Calculated properties

Compound	Space group	System	Method	Remark	Result	observed
rhombohedral Bi2Se3	R-3m	sheet, 2 layers	PBEsol+D3	-	ionization energy 5.44 eV	-
Fe₂B (diiron boride)	#140	-	r2SCAN meta-GGA	-	density of electronic states g(E) within roughly 0.2 eV on either side of the Fermi level 0.489 states/eV per atom; DOS spin polarization near EF -36.67 %; maximum spin magnetic moment on a single atom 2.377 μB	ordered moment 1.9 μB (tetragonal CuAl2-type, for Fe)
GeSi2	I-4m2	-	DFT (PBE)	-	computed largest eigenvalue gap in the neighborhood of the Fermi level 0.585 eV; computed energy of the lowest unoccupied state relative to the highest occupied state 0.585 eV	-
Mg₃SbBi	#156	neutral O interstitial (Oᵢ), under -0.8% of biaxial strain in the (0001) plane, 45-atom cell	HSE06 hybrid DFT	-	computed largest eigenvalue gap in the neighborhood of the Fermi level 0.806 eV; computed energy of the lowest unoccupied state relative to the highest occupied state 0.806 eV	-
ZnSe	I-4m2	neutral Zn vacancy, under -1% of biaxial strain in the (001) plane, 32-atom cell	DFT (PBE)	doubtful: the moment doesn't fit the electron count, so bands are partly filled on this k-mesh	M_tot per cell 0.861 μB; maximum spin magnetic moment on a single atom 0.076 μB	-
TiSiC2	P63mc	(10-10) surface, 8.4 Å film	DFT (PBE)	-	average nearest-neighbour interatomic distance 1.905 Å; film thickness t from the outermost nuclear positions 7.726 Å; minimum nearest-neighbour distance 1.793 Å	-
(010) In₂AlPSb₂ surface	#44	11.0 Å film	HSE06 hybrid DFT	doubtful: the step to a band edge, which was taken from another method's bands, may not hold here	ionization energy 4.89 eV	-
TiSnSe4	P2/m	sheet, 4 layers	DFT-LDA	-	density of electronic states g(E) within roughly 0.2 eV on either side of the Fermi level 0.310 states/eV per atom	-
(010) B₃N₂P surface	#8	4.0 Å film	DFT (PBE)	-	density of electronic states g(E) within roughly 0.2 eV on either side of the Fermi level 0.117 states/eV per atom	-
(110) rock salt cesium fluoride surface	#225	12.8 Å film	HSE06 hybrid DFT	-	ionization energy 6.52 eV	-
In₄Al₂PAs₅	#8	-	DFT (PBEsol)	-	E_form -0.27 eV per atom	-
ordered Cs₀.₅Rb₁.₅PtCl₆	#115	-	MACE-MPA-0 (machine-learned potential)	-	E_form -1.37 eV per atom	-